Relaxed structures from a DFT study of Co on Cd's site in CdSe (P63mc)

They can include metastable forms and reference structures, such as a clean host or a free molecule. Learned potentials proposed many of the starting structures, and made any amorphous part.

A periodic cell (Cd23CoSe24, charge +1, atomic moments summing to 3.4 μB), relaxed in r2SCAN+rVV10 with forces of up to 0.16 eV/Å left:
48
Lattice="8.6326 0 -7.0431 -4.3163 7.476 -7.0431 4.3163 7.476 7.0431" pbc="T T T"
Se 4.301 4.973 -7.924
Se 2.136 8.74 -7.947
Se 6.465 8.706 -7.947
Cd 6.477 6.196 -7.067
Cd 4.359 2.498 -7.006
Co 8.632 2.497 -7.019
Cd 2.146 6.243 -7.03
Cd -2.183 6.255 -7.009
Cd 8.633 9.949 -7.034
Cd 4.314 9.977 -7.03
Se 8.638 2.487 -4.641
Se 4.3 2.479 -4.359
Se -2.141 6.22 -4.36
Se 2.132 6.222 -4.38
Se 6.475 6.226 -4.422
Se -0.002 9.966 -4.421
Se 4.318 9.97 -4.388
Se 8.657 9.952 -4.382
Se 6.476 13.712 -4.423
Cd 6.496 1.253 -3.556
Cd 8.627 4.97 -3.559
Cd -2.164 8.733 -3.554
Cd 2.129 1.254 -3.464
Cd 0.009 4.941 -3.47
Cd 4.315 4.993 -3.533
Cd 2.155 8.717 -3.519
Cd 6.485 8.72 -3.523
Cd 0.007 12.451 -3.524
Cd 4.318 12.472 -3.521
Cd 8.623 12.455 -3.531
Se 4.315 4.995 -0.883
Se 8.652 4.997 -0.906
Se 2.146 8.673 -0.872
Se 6.522 8.724 -0.874
Se 0.007 12.453 -0.875
Se 4.293 12.486 -0.873
Se 1.93 1.359 -0.768
Se -0.007 4.735 -0.782
Se 11.007 8.861 -0.781
Cd 4.272 2.505 -0.021
Cd 2.143 6.183 0.034
Cd 6.482 6.231 0.01
Cd 10.818 6.263 -0.026
Cd 4.324 9.962 -0.041
Se 4.326 9.963 2.618
Se 2.16 6.24 2.676
Se 6.472 6.249 2.667
Cd 2.195 8.744 3.565

A periodic cell (Cd23CoSe24, charge +3), relaxed in r2SCAN+rVV10:
48
Lattice="8.6326 0 -7.0431 -4.3163 7.476 -7.0431 4.3163 7.476 7.0431" pbc="T T T"
Se 6.471 8.704 -7.966
Se 2.144 8.755 -7.965
Se 4.297 4.967 -7.949
Cd 6.437 6.199 -7.081
Cd 6.512 13.707 -7.064
Cd 4.343 2.522 -6.992
Co 8.612 2.493 -7.034
Cd -2.2 6.221 -6.992
Cd 2.155 6.254 -7.04
Cd 4.322 9.983 -7.026
Se 8.631 2.471 -4.773
Se 6.474 6.221 -4.455
Se 4.293 2.481 -4.356
Se -2.147 6.218 -4.355
Se 2.134 6.223 -4.386
Se 0.002 9.963 -4.429
Se 4.316 9.973 -4.394
Se 8.645 9.952 -4.388
Se 6.473 13.719 -4.437
Cd 6.467 1.237 -3.563
Cd 4.317 5.001 -3.564
Cd 8.619 4.993 -3.575
Cd -2.145 8.727 -3.564
Cd 8.61 12.454 -3.555
Cd 0.016 4.921 -3.543
Cd 2.164 8.716 -3.526
Cd 6.479 8.719 -3.54
Cd 0.022 12.443 -3.538
Cd 4.313 12.469 -3.52
Se 4.327 5.001 -0.915
Se 8.648 5.003 -0.931
Se 2.149 8.664 -0.885
Se 6.543 8.712 -0.894
Se 0.008 12.456 -0.895
Se 4.291 12.512 -0.877
Se 0.028 4.597 -0.781
Se 11.086 8.912 -0.776
Se 1.83 1.453 -0.735
Cd 4.333 9.965 -0.1
Cd 4.318 2.549 -0.009
Cd 2.194 6.194 0.04
Cd 6.486 6.234 0.023
Cd 0.012 9.949 0.001
Se 4.305 9.954 2.576
Se 2.17 6.225 2.673
Se 6.476 6.255 2.67
Cd 2.182 8.744 3.502
Cd 6.408 8.744 3.537

A periodic cell (Cd23CoSe24, charge +3, atomic moments summing to 2 μB), relaxed in r2SCAN+rVV10 with forces of up to 0.12 eV/Å left:
48
Lattice="8.6326 0 -7.0431 -4.3163 7.476 -7.0431 4.3163 7.476 7.0431" pbc="T T T"
Se 2.139 8.742 -7.954
Se 4.304 4.976 -7.926
Se 6.46 8.71 -7.948
Cd 6.477 6.206 -7.072
Cd 4.365 2.509 -6.998
Co 8.633 2.495 -7.02
Cd 2.157 6.249 -7.032
Cd -2.181 6.251 -7.007
Cd 8.631 9.938 -7.023
Cd 4.312 9.982 -7.032
Se 8.636 2.491 -4.655
Se 4.298 2.483 -4.351
Se -2.141 6.221 -4.357
Se 2.129 6.222 -4.379
Se 6.47 6.234 -4.426
Se 8.652 9.949 -4.37
Se -0.004 9.966 -4.433
Se 4.314 9.973 -4.389
Se 6.474 13.709 -4.423
Cd 6.487 1.242 -3.56
Cd 8.618 4.977 -3.562
Cd -2.157 8.73 -3.551
Cd 2.12 1.255 -3.476
Cd 0.01 4.934 -3.477
Cd 4.313 5 -3.536
Cd 2.15 8.715 -3.522
Cd 6.474 8.722 -3.514
Cd 0.001 12.44 -3.518
Cd 4.313 12.467 -3.515
Cd 8.621 12.453 -3.534
Se 4.317 4.998 -0.886
Se 8.651 5.002 -0.911
Se 2.143 8.672 -0.872
Se 6.535 8.725 -0.865
Se 0.011 12.44 -0.872
Se 4.295 12.495 -0.865
Se 1.926 1.355 -0.762
Se -0.01 4.729 -0.771
Se 11.018 8.86 -0.783
Cd 4.329 9.964 -0.057
Cd 4.285 2.507 -0.033
Cd 2.158 6.192 0.041
Cd 6.487 6.231 0.017
Cd 10.824 6.24 -0.023
Se 4.319 9.966 2.605
Se 2.158 6.242 2.686
Se 6.47 6.248 2.673
Cd 2.193 8.742 3.561

A periodic cell (Cd23CoSe24, charge -1, atomic moments summing to 1.9 μB), relaxed in r2SCAN+rVV10:
48
Lattice="8.6326 0 -7.0431 -4.3163 7.476 -7.0431 4.3163 7.476 7.0431" pbc="T T T"
Cd 4.319 4.99 -10.568
Cd 6.392 8.775 -10.619
Se 6.453 8.719 -7.952
Se 4.301 4.971 -7.912
Se 2.138 8.732 -7.945
Cd 6.502 6.205 -7.081
Cd 4.399 2.459 -7.034
Cd 2.146 6.234 -7.047
Cd -2.168 6.257 -7.032
Cd 4.303 9.977 -7.042
Cd 8.617 9.954 -7.041
Se 8.624 2.496 -4.654
Se 4.304 2.483 -4.37
Se -2.137 6.235 -4.372
Se 2.136 6.221 -4.388
Se 6.483 6.229 -4.412
Se -0.007 9.966 -4.411
Se 4.32 9.967 -4.388
Se 8.665 9.957 -4.382
Se 6.48 13.718 -4.415
Cd 6.547 1.292 -3.572
Cd 8.634 4.897 -3.564
Cd 4.321 4.992 -3.522
Cd 2.147 8.718 -3.516
Cd 6.494 8.715 -3.516
Cd 4.328 12.474 -3.522
Cd 2.146 1.25 -3.442
Cd -0.005 4.965 -3.422
Cd 10.829 8.746 -3.392
Se 4.29 4.983 -0.864
Se 8.653 4.998 -0.898
Se 2.14 8.675 -0.865
Se 6.511 8.72 -0.865
Se 4.298 12.449 -0.872
Se -0.007 12.452 -0.867
Se 2.006 1.292 -0.801
Se -0.027 4.794 -0.785
Se 10.999 8.863 -0.76
Co 0.073 2.504 -0.045
Cd 4.249 2.458 -0.034
Cd 2.078 6.168 0.028
Cd 6.473 6.212 -0.006
Cd 10.802 6.33 -0.043
Cd 4.314 9.94 -0.009
Se 4.325 9.973 2.636
Se 6.476 6.243 2.651
Se 2.147 6.263 2.688
Cd 4.311 4.983 3.52

A periodic cell (Cd23CoSe24, atomic moments summing to 2.7 μB), relaxed in r2SCAN+rVV10:
48
Lattice="8.6326 0 -7.0431 -4.3163 7.476 -7.0431 4.3163 7.476 7.0431" pbc="T T T"
Cd 6.446 8.747 -10.601
Se 4.299 4.977 -7.917
Se 2.132 8.737 -7.943
Se 6.462 8.698 -7.942
Cd 6.5 6.183 -7.075
Cd 4.371 2.485 -7.019
Co 8.624 2.487 -7.029
Cd 2.143 6.238 -7.043
Cd -2.189 6.278 -7.019
Cd 8.627 9.946 -7.04
Cd 4.309 9.966 -7.037
Se 8.639 2.497 -4.592
Se 4.302 2.48 -4.364
Se -2.134 6.225 -4.364
Se 2.139 6.222 -4.387
Se 6.481 6.231 -4.418
Se 0.003 9.97 -4.412
Se 4.322 9.973 -4.388
Se 8.659 9.956 -4.385
Se 6.482 13.714 -4.413
Cd 6.517 1.269 -3.559
Cd 8.633 4.948 -3.557
Cd 0.009 4.948 -3.455
Cd 4.32 4.992 -3.531
Cd 2.156 8.718 -3.52
Cd 6.489 8.719 -3.522
Cd 0.01 12.458 -3.523
Cd 4.322 12.477 -3.521
Cd 8.633 12.458 -3.527
Cd 2.129 1.262 -3.45
Se 4.317 4.992 -0.877
Se 8.651 4.99 -0.898
Se 2.146 8.672 -0.87
Se 6.513 8.729 -0.872
Se 0.004 12.445 -0.87
Se 4.28 12.484 -0.871
Se 1.974 1.337 -0.79
Se 0.001 4.778 -0.795
Se 10.955 8.823 -0.795
Cd 4.255 2.486 -0.026
Cd 2.123 6.172 0.024
Cd 6.484 6.23 0.005
Cd 10.811 6.274 -0.027
Cd 4.315 9.961 -0.038
Se 4.324 9.97 2.611
Se 2.16 6.251 2.678
Se 6.478 6.256 2.659
Cd 2.197 8.744 3.586

A periodic cell (Cd23CoSe24, charge +2, atomic moments summing to 4.1 μB), relaxed in r2SCAN+rVV10:
48
Lattice="8.6326 0 -7.0431 -4.3163 7.476 -7.0431 4.3163 7.476 7.0431" pbc="T T T"
Se 2.14 8.737 -7.952
Se 6.468 8.71 -7.955
Se 4.304 4.976 -7.931
Cd 6.477 6.204 -7.074
Cd 4.356 2.501 -7.006
Co 8.64 2.499 -7.025
Cd 2.157 6.245 -7.026
Cd -2.182 6.252 -7.005
Cd 8.637 9.949 -7.027
Cd 4.312 9.976 -7.035
Se 8.632 2.489 -4.641
Se 4.297 2.482 -4.366
Se -2.133 6.223 -4.358
Se 2.135 6.224 -4.377
Se 6.476 6.234 -4.436
Se 0.001 9.969 -4.421
Se 4.314 9.974 -4.393
Se 8.653 9.952 -4.376
Se 6.479 13.708 -4.422
Cd 6.481 1.249 -3.557
Cd 8.612 4.97 -3.553
Cd -2.166 8.735 -3.56
Cd 2.126 1.253 -3.479
Cd 0.007 4.926 -3.484
Cd 4.317 4.992 -3.53
Cd 2.148 8.716 -3.514
Cd 6.472 8.72 -3.516
Cd 10.816 8.737 -3.472
Cd 0 12.449 -3.518
Cd 4.313 12.47 -3.515
Cd 8.625 12.455 -3.532
Se 4.316 4.996 -0.884
Se 8.652 4.992 -0.907
Se 2.144 8.679 -0.869
Se 6.521 8.728 -0.871
Se 0.011 12.447 -0.868
Se 4.293 12.493 -0.867
Se 1.934 1.358 -0.788
Se 0.014 4.744 -0.774
Se 11.009 8.839 -0.773
Cd 4.29 2.51 -0.023
Cd 2.156 6.195 0.042
Cd 6.486 6.231 0.012
Cd 10.814 6.256 -0.027
Cd 4.325 9.961 -0.039
Se 4.315 9.955 2.613
Se 2.152 6.243 2.689
Se 6.473 6.244 2.667

A periodic cell (Cd47CoSe48, charge +1, atomic moments summing to 3.4 μB), relaxed in r2SCAN+rVV10:
96
Lattice="0 0 14.0861 12.9489 7.476 0 0 14.9521 0" pbc="T T T"
Co 0.001 2.49 0.013
Cd 4.259 2.498 0.011
Cd 6.484 6.221 0.009
Cd 10.833 6.266 0.022
Cd 0.009 9.956 0.013
Cd 10.818 13.644 0.015
Cd 6.469 13.701 0.007
Se 12.945 9.984 2.434
Se 2.162 6.225 2.644
Se 4.32 9.968 2.64
Se 8.634 9.966 2.64
Se 2.154 13.712 2.646
Se 8.632 17.443 2.648
Se 4.315 2.492 2.653
Se 6.47 6.219 2.655
Se 0.005 9.976 2.66
Se 6.483 13.696 2.655
Se 10.788 13.704 2.66
Se 10.799 21.185 2.662
Cd 2.117 1.273 3.462
Cd 0.004 4.963 3.489
Cd 4.309 4.98 3.547
Cd 2.163 8.718 3.524
Cd 6.476 8.715 3.521
Cd 10.823 8.751 3.466
Cd 8.639 12.447 3.547
Cd 4.313 12.462 3.522
Cd 6.477 16.189 3.527
Cd 10.793 16.203 3.53
Cd 8.635 19.936 3.529
Cd 0.009 12.468 3.554
Se 2.138 1.256 6.117
Se 0.001 4.967 6.138
Se 10.808 8.731 6.12
Se 4.31 4.981 6.193
Se 2.162 8.706 6.175
Se 6.487 8.723 6.171
Se 0.003 12.461 6.199
Se 4.304 12.46 6.173
Se 8.639 12.453 6.195
Se 6.468 16.203 6.177
Se 10.789 16.185 6.18
Se 8.645 19.932 6.179
Cd 4.288 2.476 7.049
Cd 6.482 6.228 7.045
Cd 0.003 9.957 7.049
Cd 6.468 13.705 7.043
Cd 2.138 6.215 7.069
Cd 10.791 6.257 7.053
Cd 4.32 9.963 7.05
Cd 8.659 9.95 7.058
Cd 12.947 9.964 7.054
Cd 2.159 13.736 7.055
Cd 10.81 13.691 7.067
Cd 8.633 17.439 7.067
Se 2.132 6.218 9.721
Se 6.477 6.222 9.695
Se 10.787 6.262 9.707
Se 8.658 9.948 9.711
Se 0 9.974 9.699
Se 4.319 9.966 9.702
Se 12.947 9.969 9.687
Se 2.163 13.745 9.709
Se 6.477 13.704 9.694
Se 10.817 13.7 9.719
Se 4.294 17.422 9.704
Se 8.634 17.442 9.718
Cd 2.132 1.273 10.65
Cd 4.313 4.974 10.552
Cd 8.642 4.989 10.589
Cd 2.156 8.722 10.58
Cd 6.479 8.714 10.576
Cd 12.946 12.427 10.644
Cd 0.003 12.477 10.552
Cd 4.312 12.464 10.574
Cd 8.639 12.454 10.555
Cd 6.469 16.194 10.585
Cd 10.799 16.199 10.599
Cd 10.819 8.737 10.651
Se 4.325 4.981 13.202
Se 2.161 8.682 13.228
Se 6.517 8.724 13.224
Se 0 12.445 13.203
Se 4.286 12.477 13.224
Se 8.63 12.462 13.206
Se 6.436 16.207 13.232
Se 10.8 16.155 13.244
Se 8.67 19.952 13.236
Se 1.98 1.346 13.306
Se 0.001 4.778 13.302
Se 10.974 8.814 13.307
Cd 2.14 6.173 14.081
Cd 4.33 9.962 14.074
Cd 8.694 9.972 14.079
Cd 2.122 13.746 14.084
Cd 8.63 17.436 14.082

A periodic cell (Cd47CoSe48, atomic moments summing to 2.7 μB), relaxed in r2SCAN+rVV10:
96
Lattice="0 0 14.0861 12.9489 7.476 0 0 14.9521 0" pbc="T T T"
Co 0 2.49 0.011
Cd 2.119 6.167 0.013
Cd 6.477 6.233 0.005
Cd 4.311 9.966 0.002
Cd 8.696 9.964 0.013
Cd 6.461 13.706 0.006
Cd 2.118 13.76 0.015
Cd 12.946 17.432 0.005
Se -0.001 2.493 2.45
Se 4.312 2.492 2.644
Se 10.793 6.235 2.643
Se 10.793 13.703 2.643
Se 8.633 17.444 2.648
Se 2.158 6.227 2.659
Se 6.476 6.231 2.655
Se 4.316 9.969 2.655
Se 8.636 9.971 2.659
Se 2.154 13.709 2.661
Se 6.473 13.707 2.655
Se 12.947 17.444 2.655
Cd 2.123 1.272 3.481
Cd 4.32 4.979 3.532
Cd 8.641 4.988 3.526
Cd 2.156 8.721 3.535
Cd 6.477 8.723 3.535
Cd 10.83 8.742 3.482
Cd 12.945 12.419 3.481
Cd 4.314 12.462 3.536
Cd 8.636 12.467 3.531
Cd 6.468 16.203 3.526
Cd 10.789 16.189 3.526
Cd 12.94 19.936 3.532
Se 2.149 1.252 6.132
Se 10.802 8.727 6.133
Se 12.947 12.45 6.132
Se 4.316 4.98 6.183
Se 2.159 8.716 6.185
Se 6.479 8.727 6.186
Se 4.309 12.461 6.186
Se 8.636 12.462 6.182
Se 6.466 16.203 6.177
Se 10.789 16.188 6.176
Se 8.641 19.94 6.177
Se 12.946 19.938 6.183
Cd 0.002 2.493 7.027
Cd 8.633 17.444 7.048
Cd 4.3 2.485 7.059
Cd 2.146 6.217 7.054
Cd 6.478 6.23 7.051
Cd 10.794 6.248 7.057
Cd 4.316 9.968 7.064
Cd 8.651 9.964 7.054
Cd 2.153 13.724 7.055
Cd 6.473 13.708 7.052
Cd 10.804 13.695 7.058
Cd 12.947 17.442 7.051
Se 0.002 2.491 9.667
Se 4.292 2.477 9.713
Se 2.135 6.218 9.708
Se 6.473 6.231 9.699
Se 10.791 6.259 9.711
Se 0.002 9.968 9.699
Se 4.317 9.968 9.714
Se 8.656 9.952 9.707
Se 2.159 13.732 9.708
Se 6.474 13.702 9.7
Se 10.816 13.69 9.713
Se 8.632 17.443 9.697
Cd 2.123 1.261 10.635
Cd 0.005 4.944 10.633
Cd 4.31 4.981 10.565
Cd 8.638 4.988 10.569
Cd 2.156 8.712 10.583
Cd 6.484 8.725 10.581
Cd 10.825 8.745 10.634
Cd 0 12.465 10.564
Cd 4.308 12.466 10.582
Cd 8.637 12.453 10.564
Cd 6.467 16.199 10.571
Cd 10.791 16.19 10.569
Se 4.315 4.986 13.211
Se 8.657 5.004 13.221
Se 2.15 8.676 13.232
Se 6.508 8.738 13.231
Se 4.275 12.483 13.232
Se 8.619 12.458 13.21
Se 6.434 16.208 13.222
Se 10.791 16.157 13.22
Se 12.946 19.925 13.211
Se 1.981 1.339 13.287
Se 10.961 8.822 13.289
Se 12.945 12.258 13.286
Cd 4.247 2.489 14.078
Cd 10.818 6.282 14.077
Cd 10.816 13.647 14.075
Cd 8.627 17.44 14.082

A periodic cell (Cd23CoSe24, charge +1, net moment 4 μB), relaxed in HSE06 with forces of up to 0.10 eV/Å left:
48
Lattice="8.6326 0 -7.0431 -4.3163 7.476 -7.0431 4.3163 7.476 7.0431" pbc="T T T"
Se 4.292 4.98 -7.922
Se 2.137 8.738 -7.943
Se 6.461 8.705 -7.945
Cd 6.458 6.205 -7.061
Cd 6.504 13.706 -7.059
Cd 4.336 2.512 -7.004
Co 8.627 2.491 -7.024
Cd -2.185 6.23 -7.004
Cd 2.139 6.237 -7.033
Cd 8.628 9.945 -7.034
Cd 4.314 9.974 -7.026
Se 8.638 2.494 -4.604
Se 4.304 2.486 -4.355
Se -2.141 6.221 -4.355
Se 2.138 6.226 -4.378
Se 6.474 6.231 -4.418
Se 0.01 9.972 -4.415
Se 4.322 9.973 -4.388
Se 8.651 9.956 -4.384
Se 6.48 13.711 -4.417
Cd 8.629 4.989 -3.552
Cd 6.482 1.24 -3.548
Cd 2.123 1.253 -3.49
Cd 0.011 4.941 -3.494
Cd 4.319 5.001 -3.535
Cd -2.144 8.731 -3.548
Cd 2.163 8.721 -3.518
Cd 6.486 8.722 -3.524
Cd 0.016 12.454 -3.524
Cd 4.319 12.469 -3.518
Cd 8.625 12.452 -3.53
Se 4.314 4.993 -0.886
Se 8.646 4.996 -0.903
Se 2.142 8.674 -0.872
Se 6.52 8.72 -0.874
Se 0.007 12.442 -0.877
Se 4.287 12.483 -0.871
Se 1.966 1.331 -0.781
Se -0.007 4.777 -0.785
Se 10.967 8.83 -0.805
Cd 4.291 2.513 -0.01
Cd 2.162 6.197 0.042
Cd 6.48 6.231 0.012
Cd 4.32 9.959 -0.049
Se 4.324 9.967 2.606
Se 2.166 6.245 2.683
Se 6.481 6.25 2.663
Cd 2.191 8.75 3.539

A periodic cell (Cd23CoSe24, net moment 3 μB), relaxed in HSE06:
48
Lattice="8.6326 0 -7.0431 -4.3163 7.476 -7.0431 4.3163 7.476 7.0431" pbc="T T T"
Se 4.296 4.977 -7.917
Se 2.135 8.733 -7.936
Se 6.462 8.7 -7.938
Cd 6.487 6.189 -7.069
Cd 4.355 2.487 -7.02
Co 8.624 2.488 -7.03
Cd 2.14 6.234 -7.042
Cd -2.187 6.26 -7.019
Cd 8.626 9.945 -7.041
Cd 4.308 9.964 -7.034
Se 8.639 2.498 -4.552
Se 4.307 2.487 -4.367
Se -2.137 6.226 -4.366
Se 2.146 6.227 -4.389
Se 6.48 6.233 -4.413
Se 0.007 9.972 -4.41
Se 4.323 9.974 -4.387
Se 8.656 9.96 -4.388
Se 6.483 13.712 -4.41
Cd 6.508 1.263 -3.552
Cd 8.634 4.961 -3.551
Cd -2.173 8.743 -3.552
Cd 2.135 1.26 -3.466
Cd 0.012 4.954 -3.47
Cd 4.322 4.995 -3.529
Cd 2.159 8.72 -3.521
Cd 6.491 8.721 -3.523
Cd 0.013 12.459 -3.523
Cd 4.323 12.476 -3.521
Cd 8.634 12.459 -3.527
Se 4.317 4.99 -0.876
Se 8.645 4.986 -0.893
Se 2.145 8.678 -0.872
Se 6.503 8.727 -0.875
Se 0.001 12.443 -0.871
Se 4.284 12.477 -0.873
Se 2.005 1.315 -0.805
Se -0.002 4.817 -0.809
Se 10.923 8.804 -0.809
Cd 4.265 2.489 -0.022
Cd 2.132 6.181 0.023
Cd 6.481 6.23 0.004
Cd 10.806 6.26 -0.023
Cd 4.311 9.96 -0.033
Se 4.324 9.971 2.618
Se 2.165 6.248 2.675
Se 6.48 6.253 2.656
Cd 2.193 8.744 3.572

A periodic cell (Cd23CoSe24, charge -1, net moment 2 μB), relaxed in HSE06 with forces of up to 0.11 eV/Å left:
48
Lattice="8.6326 0 -7.0431 -4.3163 7.476 -7.0431 4.3163 7.476 7.0431" pbc="T T T"
Cd 4.319 4.992 -10.569
Cd 6.395 8.773 -10.615
Se 4.297 4.974 -7.915
Se 2.143 8.729 -7.939
Se 6.453 8.721 -7.944
Cd 6.494 6.206 -7.077
Cd 4.394 2.459 -7.039
Cd -2.168 6.247 -7.032
Cd 2.144 6.231 -7.047
Cd 4.304 9.975 -7.039
Cd 8.617 9.954 -7.042
Se 8.626 2.502 -4.615
Se 4.309 2.487 -4.375
Se -2.138 6.234 -4.373
Se 2.142 6.226 -4.39
Se 6.48 6.232 -4.407
Se -0.005 9.968 -4.408
Se 4.321 9.967 -4.385
Se 8.661 9.961 -4.385
Se 6.478 13.717 -4.411
Cd 6.546 1.292 -3.569
Cd 8.635 4.903 -3.561
Cd 4.322 4.99 -3.522
Cd 2.147 8.72 -3.517
Cd 6.496 8.716 -3.517
Cd 4.328 12.476 -3.523
Cd 2.152 1.25 -3.448
Cd -0.001 4.97 -3.423
Cd 10.823 8.741 -3.396
Se 4.292 4.983 -0.864
Se 8.647 4.994 -0.891
Se 2.143 8.684 -0.867
Se 6.5 8.721 -0.867
Se 4.301 12.444 -0.874
Se -0.009 12.45 -0.868
Se 2.044 1.263 -0.817
Se -0.035 4.833 -0.794
Se 10.968 8.844 -0.773
Co 0.084 2.502 -0.051
Cd 4.252 2.456 -0.033
Cd 2.077 6.172 0.021
Cd 6.469 6.214 -0.008
Cd 10.798 6.327 -0.042
Cd 4.313 9.941 0.001
Se 6.476 6.241 2.648
Se 4.324 9.972 2.645
Se 2.151 6.258 2.68
Cd 4.312 4.983 3.519

A periodic cell (Cd23CoSe24, charge +3), relaxed in HSE06:
48
Lattice="8.6326 0 -7.0431 -4.3163 7.476 -7.0431 4.3163 7.476 7.0431" pbc="T T T"
Se 6.465 8.704 -7.977
Se 2.142 8.752 -7.97
Se 4.281 4.97 -7.945
Cd 6.391 6.219 -7.07
Cd 6.507 13.657 -7.058
Cd 4.293 2.546 -6.973
Co 8.603 2.486 -7.039
Cd 2.141 6.254 -7.036
Cd 4.321 9.979 -7.027
Se 8.642 2.477 -4.803
Se 6.472 6.23 -4.455
Se 2.138 6.231 -4.382
Se 0.016 9.975 -4.432
Se 4.324 9.98 -4.397
Se 8.648 9.952 -4.383
Se 6.481 13.713 -4.442
Se 4.298 2.496 -4.344
Se -2.148 6.213 -4.337
Cd 6.435 1.21 -3.557
Cd 0.026 4.918 -3.586
Cd 4.319 5.017 -3.558
Cd 8.616 5.045 -3.571
Cd -2.09 8.711 -3.563
Cd 2.178 8.721 -3.528
Cd 6.479 8.722 -3.541
Cd 0.04 12.446 -3.531
Cd 8.607 12.445 -3.547
Cd 4.319 12.469 -3.522
Se 4.328 5.003 -0.911
Se 8.643 4.995 -0.937
Se 2.138 8.658 -0.884
Se 6.54 8.708 -0.893
Se 0.003 12.441 -0.89
Se 4.282 12.516 -0.877
Se 0.023 4.574 -0.763
Se 11.089 8.919 -0.76
Se 1.803 1.455 -0.723
Cd 4.33 9.964 -0.125
Cd 4.35 2.568 -0.001
Cd 6.492 6.236 0.025
Cd 0.005 9.936 0.007
Cd 2.234 6.212 0.062
Cd 2.108 13.644 0.077
Se 4.31 9.958 2.559
Se 2.182 6.227 2.686
Se 6.485 6.259 2.673
Cd 6.41 8.744 3.486
Cd 2.192 8.752 3.459

A periodic cell (Cd23CoSe24, charge +3), relaxed in HSE06 with forces of up to 0.15 eV/Å left:
48
Lattice="8.6326 0 -7.0431 -4.3163 7.476 -7.0431 4.3163 7.476 7.0431" pbc="T T T"
Se 6.469 8.687 -7.957
Se 4.301 4.981 -7.937
Se 2.137 8.735 -7.944
Cd 2.151 6.243 -7.05
Cd 6.508 6.179 -7.096
Cd 4.326 9.964 -7.057
Cd 4.349 2.502 -7.023
Co 8.622 2.486 -7.031
Cd -2.183 6.281 -7.031
Se 8.637 2.499 -4.569
Se 4.295 2.494 -4.38
Se -2.134 6.231 -4.382
Se 2.144 6.223 -4.4
Se 6.491 6.233 -4.441
Se 0.007 9.977 -4.423
Se 4.324 9.974 -4.407
Se 8.661 9.961 -4.405
Se 6.482 13.716 -4.421
Cd 6.477 1.256 -3.554
Cd 8.633 4.968 -3.564
Cd -2.172 8.749 -3.568
Cd 2.116 1.267 -3.474
Cd 0.007 4.939 -3.492
Cd 4.322 4.999 -3.545
Cd 2.154 8.716 -3.54
Cd 6.483 8.711 -3.545
Cd 0.014 12.459 -3.531
Cd 4.31 12.467 -3.532
Cd 8.627 12.455 -3.542
Se 4.327 4.992 -0.892
Se 8.653 4.986 -0.909
Se 2.142 8.671 -0.89
Se 6.507 8.731 -0.897
Se 0.003 12.448 -0.879
Se 4.28 12.492 -0.884
Se 1.986 1.312 -0.806
Se -0.017 4.797 -0.819
Se 10.927 8.809 -0.826
Cd 4.317 9.968 -0.072
Cd 4.273 2.495 -0.033
Cd 2.144 6.173 0.007
Cd 6.504 6.24 0.002
Cd 10.81 6.259 -0.029
Cd 0.001 9.945 -0.013
Se 6.481 6.264 2.648
Se 4.316 9.971 2.587
Se 2.17 6.241 2.654
Cd 2.189 8.732 3.543

A periodic cell (Cd23CoSe24, charge +3), relaxed in DD-RSH-CAM with forces of up to 0.11 eV/Å left:
48
Lattice="8.6326 0 -7.0431 -4.3163 7.476 -7.0431 4.3163 7.476 7.0431" pbc="T T T"
Se 2.114 8.767 -7.965
Se 4.294 4.983 -7.939
Se 6.488 8.664 -7.944
Cd 6.515 6.134 -7.104
Cd 2.148 6.27 -7.06
Cd 4.325 9.952 -7.055
Cd 4.338 2.51 -7.013
Co 8.542 2.495 -6.997
Cd -2.23 6.321 -7.002
Se 8.679 2.453 -4.607
Se 6.501 6.202 -4.46
Se 4.299 2.479 -4.366
Se -2.127 6.215 -4.361
Se 2.153 6.223 -4.409
Se 0.023 9.973 -4.419
Se 4.332 9.969 -4.403
Se 8.653 9.954 -4.401
Se 6.478 13.698 -4.435
Cd 6.49 1.236 -3.572
Cd 8.634 4.957 -3.565
Cd 2.094 1.289 -3.466
Cd 0.023 4.908 -3.545
Cd 4.324 4.991 -3.547
Cd -2.124 8.72 -3.542
Cd 2.163 8.711 -3.527
Cd 6.484 8.693 -3.546
Cd 0.017 12.45 -3.523
Cd 8.621 12.444 -3.541
Cd 4.31 12.463 -3.517
Se 0.073 4.679 -0.852
Se 4.361 5.031 -0.9
Se 8.645 4.976 -0.914
Se 2.135 8.662 -0.882
Se 6.503 8.745 -0.899
Se 0.003 12.465 -0.879
Se 4.252 12.546 -0.869
Se 1.885 1.473 -0.76
Se 10.946 8.831 -0.836
Cd 4.304 9.989 -0.105
Cd 4.275 2.549 -0.021
Cd 2.178 6.172 0.02
Cd 6.515 6.257 0.021
Cd 10.802 6.252 -0.038
Cd 0 9.952 -0.009
Se 4.306 9.944 2.553
Se 2.17 6.225 2.662
Se 6.482 6.278 2.681
Cd 2.18 8.728 3.514
